DFT-r2SCAN run on Sr2TaNbO7 (Cm) finished: mean atomic volume = 18 Å3/atom
DFT-PBEsol run on Mg2Zn3Se4Te (R3m) finished: mean atomic volume = 25 Å3/atom
SevenNet-0+D3(BJ) (machine-learned potential) run on BaPbHf2O6 (Imm2) finished: mean atomic volume = 14 Å3/atom
HISS run on CuAgCdGeS2Te2 (C2) finished: mean atomic volume = 26 Å3/atom
r2SCAN+rVV10 run on TiRh2Al (P4/mmm) finished: mean atomic volume = 14 Å3/atom
PET-OMat-S (machine-learned potential) run on Sr3SSe2 (Immm) finished: mean atomic volume = 30 Å3/atom
PET-MAD-S 1.6 (machine-learned potential) run on Sn5GeSi2C2 (Cm) finished: mean atomic volume = 22 Å3/atom
DFT (LDA) run on NaCu3Se2 (P-3m1) (remark: doubtful: it relaxed to a cell whose proportions differ from the given one's by over 8%) finished: mean atomic volume = 20 Å3/atom
DFT-PBEsol run on Pt4AgCu5 (Pmmm) finished: mean atomic volume = 13 Å3/atom
DFT-PBEsol run on α-V2O5 (Pmmn), +4.5% strain applied along the [010] axis finished: mean atomic volume = 12 Å3/atom [expt.: unstrained V2O5 (Pmmn): volume = 12.91 Å³/atom (diffraction)]
vdW-DF3-opt1 run on HfAuSn (F-43m) finished: mean atomic volume = 22 Å3/atom
DFT-r2SCAN run on ZnZrF6 (R-3), -1.6% strain applied along the [0001] axis finished: mean atomic volume = 16 Å3/atom